| Crystal | Symmetry | Case | Functional | Computed smallest direct gap [eV] | lab value |
|---|---|---|---|---|---|
| LiPN2 | I-42d | +1% uniaxial strain along [100] | r²SCAN | 5.321 | - |
| boron nitride | F-43m | uniaxial strain ε = -2% along [110] | PBEsol | 8.460 | BN (hexagonal (layered), P63/mmc): smallest direct gap = 6.42 eV (film, 300 K, photocurrent excitation spectroscopy) |